Calculated properties

With r2SCAN, we obtain for hexagonal NaH [P6<sub>3</sub>/mmc] a mean atomic volume of 16 A^3/atom. When NaH (Fm-3m) is measured, the volume is 14.53 Å³/atom (diffraction).
Calculations on alpha-Hg<sub>2</sub>MoO<sub>4</sub> [C2/c] with r2SCAN+D4 yield a mean atomic volume of 16 A^3/atom.